| compound | symmetry | functional | remark | result | lab value |
|---|---|---|---|---|---|
| bismuth tungstate | #29 | BEEF-vdW | - | calculated least direct gap 2.57 eV | - |
| β-silver iodide | - | PBE | - | elastic constant C33 39.1 GPa; elastic constant C44 5.2 GPa; elastic constant C66 5.8 GPa | C33 35.4 GPa (wurtzite, 298 K), C44 3.73 GPa (295 K), C66 3.99 GPa (wurtzite, 298 K) |
| BaCuSeF | P4/nmm | HSEsol | - | calculated band gap 2.46 eV | band gap 3.0 eV (P4/nmm, 298 K, bulk, undoped) |
| zincblende gallium antimonide | #216 | HSE06 | - | elastic constant C33 87.0 GPa; elastic constant C44 45.7 GPa; elastic constant C66 45.7 GPa | C44 43.22 GPa (single crystal, 300 K) |
| CoNb2O6 | Pbcn | revPBE+D3 | D3 may have made this false | net magnetic moment 0.33 μB/atom | - |
| potassium cyanide | #59 | AM05 | - | calculated band gap 5.19 eV | - |
| LiI | Fm-3m | HSEsol | - | calculated band gap 5.26 eV | band gap 6.1 eV (rock salt, mostly low-temperature values) |
| rubidium tetrachlorocuprate | #64 | AM05 | - | net magnetic moment 0.14 μB/atom | - |
| mixed-valence perovskite AuCsCl3 | - | optB86b-vdW | - | lattice constant a 7.372 Å; lattice constant c 10.843 Å | a = 7.49, c = 10.87 Å (tetragonal perovskite superlattice) |
| Al3Pd2Sm | #191 | PBEsol | - | formation energy -0.86 eV/atom | - |
| ZnTmCsTe3 | #63 | r2SCAN0 | 4f levels left out | calculated least direct gap 3.05 eV | - |
| paraelectric antimony sulfoiodide | - | revPBE+D3 | - | isotropic shear modulus 17.0 GPa; isotropic Young's modulus 42.0 GPa; isotropic Poisson's ratio 0.237; elastic constant C11 45.4 GPa; elastic constant C12 14.3 GPa; elastic constant C13 9.5 GPa | - |
| wurtzite cadmium sulfide | - | OFR2 | - | bulk modulus 62 GPa | bulk modulus 62 GPa |
| FeCaSi2O6 hedenbergite | - | vdW-DF3-opt2 | - | elastic constant C33 245 GPa; elastic constant C44 48.5 GPa; elastic constant C66 68.4 GPa | - |
| lead fluoride | #225 | revPBE | - | volume 18.7 Å³/atom | volume 17.46 Å³/atom (diffraction) |
| bcc vanadium | - | LDA | - | lattice constant a 2.926 Å | a = 3.024 Å (298 K, X-ray diffraction) |